Simulation summary

According to r²SCAN0, tetragonal Cs2PdSe8 [I41/acd] (on the r2SCAN+rVV10 structure) has a theoretical E_gap of 2.88 eV.

According to BEEF-vdW, Ni3Sn4 [C2/m] has a formation enthalpy of -0.19 eV atom⁻¹. As measured, it has a formation enthalpy of -168 kJ/mol (298 K).

At the vdW-DF3-opt2 level, rock-salt LaS [Fm-3m] shows a formation enthalpy of -2.29 eV atom⁻¹. Experiment gives it a formation enthalpy of -456 kJ/mol (298 K).

At the optB88-vdW level, cubic cadmium fluoride shows a TO phonon frequency at Γ of 213 cm^-1. In experiments on it, the zone-centre TO phonon is 206 cm⁻¹ (fluorite, 298 K).

At the PBE+D3 level, vysotskite (palladium sulfide) [P42/m] shows a formation enthalpy of -0.41 eV atom⁻¹. Measurements on PdS (P42/m) find a formation enthalpy of -75 kJ/mol.

At the r2SCAN level, tetragonal strontium carbide [I4/mmm] shows a volume of 19.1 Å3/atom. Experiment gives it a volume of 19.09 Å³/atom (diffraction).

According to HSE06, corrected for spin-orbit coupling, tetragonal Rh2SnTi [I4/mmm] has a formation enthalpy of -0.97 eV atom⁻¹.

According to vdW-DF-cx, MoSi2-type Al2Os has a cell length a of 3.164 Å and a cell parameter along the c axis of 8.311 Å. As measured, it has a = 3.162, c = 8.302 Å (MoSi2 type).

At the PBE level, monoclinic aluminum chloride (AlCl3) [C2/m] shows a theoretical E_gap of 5.31 eV.

According to G₀W₀@r²SCAN, plus r²SCAN's shift by spin-orbit coupling, rhombohedral B6BrK3O10 [R3m] (on the r2SCAN structure) has a theoretical E_gap of 8.46 eV.

According to r²SCAN0, cubic potassium niobate (KNbO3) [Pm-3m] has a volume of 12.5 Å3/atom. In the lab, KNbO3 (P4mm) shows a volume of 12.98 Å³/atom (diffraction).

According to rVV10, huebnerite manganese tungstate has a cell length a of 4.771 Å, a cell parameter along the b axis of 5.792 Å, a cell parameter along the c axis of 5.044 Å and a lattice angle β of 90.97 degrees. In experiments on MnWO4 (P2/c), a = 4.83, b = 5.76, c = 4.998 Å (300 K, neutron powder diffraction, on the paper's own axes).

According to SCAN, β-barium orthotitanate has a cell length a of 6.130 Å, a cell parameter along the b axis of 7.667 Å, a cell parameter along the c axis of 11.867 Å and a lattice angle β of 117.55 degrees.

At the r²SCAN+D4 level, alpha-bismuth oxide shows a volume of 16.4 Å3/atom. When Bi2O3 (P21/c) is measured, the volume is 16.47 Å³/atom (diffraction).

According to AM05, HoAu2 [I4/mmm] has a volume of 19.8 Å3/atom. As measured, it has a volume of 20.15 Å³/atom (diffraction).

At the SCAN level, cubic MnO4V2 [Fd-3m] shows a net magnetization of 0.43 μ_B/atom. Experiment gives it a saturation moment per atom of 0.293 μB (spinel).